DFT results

Calculations on CuInSeS in I212121 with HSE06 yield a calculated band gap of 1.07 eV. Experiment gives CuInSeS (alloy, I-42d) a band gap of 1.2 eV.

With HSE06, we obtain for TlZnInF6 in Pnma a calculated band gap of 5.68 eV.

Calculations on ZnH(OH) in P3m1 with r²SCANh yield a calculated band gap of 3.41 eV.

With HSE06, we obtain for RbGa3Te4 in P2/m a calculated band gap of 1.23 eV.

Calculations on Hg2PdSb2F18 in P-3 with HSE06 yield a calculated band gap of 4.07 eV.

With HSE06, we obtain for W3Te4 in R-3 (remark: without spin-orbit coupling) a calculated band gap of 0.00 eV.

With DD-r²SCANH with spin-orbit coupling, we obtain for Sb2O5 in C2/c a calculated band gap of 3.34 eV. Experiment gives Sb2O5 (phase not stated) a band gap of 3.0 eV (anodic passive film on the metal).

Calculations on Zn23GaCr7TaN32 in Cm with r2SCAN yield a calculated band gap of 1.36 eV.

Calculations on Y15CuTi15WO56 in R-3m with r2SCAN yield a calculated band gap of 0.79 eV.

With r²SCAN+rVV10, we obtain for Cd2ZnTe3 in Cc a calculated band gap of 1.34 eV.

Calculations on ScGaO3 in Pnma with HSEsol yield a calculated band gap of 6.44 eV.

With HSE06, we obtain for CaBiAlTiO6 in R3 a calculated band gap of 4.29 eV.

Calculations on hexagonal nickel monosulfide with r2SCAN yield a calculated band gap of 0.67 eV. In the lab, it shows a band gap of 0.15 eV (hexagonal NiAs-type, low-temperature phase, single crystal, optical reflectivity).

Calculations on Sr7W5O22 in P-1 with HSE06 yield a calculated band gap of 4.18 eV.

With HSE06, we obtain for Ac6PdI10 in P-1 a calculated band gap of 0.36 eV.

With r2SCAN, we obtain for Ta4BC3 in Pm-3m a calculated band gap of 0.00 eV.